DFT results

| crystal | space group | system | theory | remark | result | experiment |
|---|---|---|---|---|---|---|
| ε-InSe | - | - | PBE+D3(BJ) | - | calculated band gap 0.32 eV | band gap 1.31 eV (4 K, near-band-edge photoluminescence peak) |
| AgGaSeTe | Cc | - | PBEsol | - | lattice constant a 8.617 Å; lattice constant b 8.617 Å; lattice constant c 7.148 Å; density 5.917 g/cm³; mean distance to the nearest neighbour 2.527 Å; β of the conventional cell 125.7 ° | - |
| BiSbTe3 | C2/m | C2/m order with 67% unlike pairs | PBE+D3(BJ) | - | energy relative to the C2/m order with 56% unlike pairs 1.420 meV/atom | - |
| orthorhombic VZrO4 | Pmc21 | moments aligned ferromagnetically | PBEsol | - | formation energy -2.80 eV per atom | - |
| cubic Cd3ZnSe4 | P-43m | - | PBEsol | - | volume 26.6 Å³ per atom | - |
| InGaPAs | P-4m2 | +1.5% biaxial strain in the (001) plane | LDA | - | lowest optical phonon at the zone centre (negative if imaginary) 50.26 cm⁻¹ | - |
| hexagonal diamond Si | P63/mmc | - | MACE-MPA-0 (machine-learned potential) | - | shear modulus (Hill average) 53.12 GPa; Young's modulus (Hill average) 132.3 GPa; elastic constant C11 158.6 GPa; elastic constant C12 58.16 GPa; elastic constant C13 32.42 GPa; elastic constant C33 216.9 GPa | Si (Fd-3m): shear modulus 65 GPa, Young's modulus 169 GPa (along cantilever length) |
| cubic ZrO2 | Fm-3m | - | GW (G0W0 from PBEsol) | - | calculated smallest direct gap 5.183 eV | ZrO2 (monoclinic, P21/c): smallest direct gap 5.3 eV (electron energy loss spectroscopy) |
| CuBi2TiO6 | P4mm | - | PBE+D3(BJ) | - | formation energy -1.59 eV per atom | - |
| SiC | Pnnm | - | GFN1-xTB (tight binding) | - | volume 11.6 Å³ per atom | SiC (24-layer polytype, R3m): volume 10.37 Å³/atom (diffraction) |
| HfW2MoN4 | P3m1 | +1.5% shear strain between [1-100] and [11-20] | PBE | - | density of states within about 0.2 eV of the Fermi level 0.355 states/eV per atom; energy relative to the unstrained cell 1.304 meV/atom; shear stress 2.626 GPa | - |
| NbMoSeSTe2 | P3m1 | - | rev-vdW-DF2 | - | density of states within about 0.2 eV of the Fermi level 0.618 states/eV per atom | - |
| hexagonal AuCNS | P63mc | - | r2SCAN | - | calculated smallest direct gap 1.405 eV | - |
| rock-salt CsBr | Fm-3m | ε_biax = -4.5% in the (001) plane | r2SCAN | - | lowest optical phonon at the zone centre (negative if imaginary) 60.99 cm⁻¹ | - |
| rhombohedral Al4GaP5 | R3m | - | PET-OMat-S (machine-learned potential) | without LO-TO splitting | highest zone-center phonon frequency 466 cm⁻¹ | - |
| KNbO3 | P4mm | - | PBE | doubtful | lattice constant c 4.207 Å | a = 4.002, c = 4.064 Å (tetragonal perovskite) |